First-principles data

Mg2RbCsCl6 (P-6m2, #187), -3% biaxial strain in the (0001) plane
functional: GGA-PBE
V/N: 27.5 A^3/atom

YAlO3 (P3m1, #156)
functional: r²SCAN
V/N: 12.2 A^3/atom
lab value: YAlO3 (P63/mmc): volume = 12.34 Å³/atom (diffraction)

SnSiS4 (C2)
functional: PBEsol+D3
remark: doubtful: it relaxed to a cell whose proportions differ from the given one's by over 8%
V/N: 24.6 A^3/atom

NbTi3O8 (P2/m), -1% biaxial strain in the (010) plane
functional: r²SCAN
V/N: 10.7 A^3/atom

Al6WTi (P4/mmm, #123), -2.4% biaxial strain in the (001) plane
functional: PW91
V/N: 14.9 A^3/atom

potassium hexabromoselenate(IV) (K2SeBr6) (Fm-3m, #225)
functional: MACE-MPA-0 (machine-learned potential)
V/N: 34.6 A^3/atom
lab value: volume = 30.91 Å³/atom (diffraction)

ordered ZnS0.4Se0.6 (I-4m2, #119)
functional: GGA-PBE
V/N: 22.1 A^3/atom

FeCo3 (Pm-3m, #221)
functional: LDA
remark: not the ground state
V/N: 9.7 A^3/atom

bismuth orthoniobate (BiNbO4) (Cmmm, #65)
functional: GGA-PBE
V/N: 14.6 A^3/atom
lab value: BiNbO4 (P-1): volume = 13.55 Å³/atom (diffraction)

Ga2In2NAs3 (Pm, #6)
functional: LDA
V/N: 21.4 A^3/atom

FeCo2Ni (P2/m)
functional: PET-OMat-S (machine-learned potential)
V/N: 11.0 A^3/atom

w-indium(III) nitride
functional: GGA-PBEsol
V/N: 15.4 A^3/atom
lab value: volume = 15.39 Å³/atom (diffraction)